* CaZn2P2 (10-11) in P-3m1, 6.1 Å slab: DFT (r2SCAN) E_vac − E_VBM 5.0 eV [lab value: CaZn2P2 (P-3m1): ionisation energy 5 eV (powder, photoelectron yield spectroscopy)]
* InAl2NAs2, (11-20) film, about 8 Å thick (on the ordered crystal's own axes): TASK E_vac − E_VBM 5.6 eV
* Cs4KH5 in R-3m, (11-20) surface, 4.3 Å film: N12-SX E_vac − E_VBM 3.6 eV
* Sr3Al2Ge4 (110) in C2/m, 3.9 Å slab: hybrid DFT (HSE06) E_vac − E_VBM 3.0 eV
* Te2Se, neutral Vac_Te center (6-fold site) in a sheet, simulation box of 48 atoms: DFT (r2SCAN) (remark: doubtful) E_vac − E_VBM 5.7 eV
* SnO2 in Fd-3m, (001) surface, 4.5 Å film: DFT (r2SCAN) E_vac − E_VBM 6.6 eV [lab value: SnO2 (rutile, P42/mnm): ionisation energy 8.5 eV]
* Cd2HgTe3 (010) in Imm2, 13.8 Å slab: MS-PBEl E_vac − E_VBM 5.0 eV
* TlAt (thallium astatide) in Fm-3m, (001)-oriented surface, 10.5 Å slab: hybrid DFT (HSE06) E_vac − E_VBM 5.5 eV
* Be2H3BO5 in P1, two-dimensional crystal, 1 ML: DFT (LDA) (remark: doubtful) E_vac − E_VBM 4.6 eV
* KBrF6 (potassium hexafluorobromate) in R-3m, (11-20)-oriented surface, 7.7 Å slab: optPBE-vdW E_vac − E_VBM 8.6 eV
* SrThBr6 in Pmma, two-dimensional crystal, 1 ML: r2SCAN+D3(BJ) E_vac − E_VBM 7.0 eV
* Cs2Tl3Cl5 (100) in C2/m, 20.0 Å slab: OFR2 E_vac − E_VBM 5.2 eV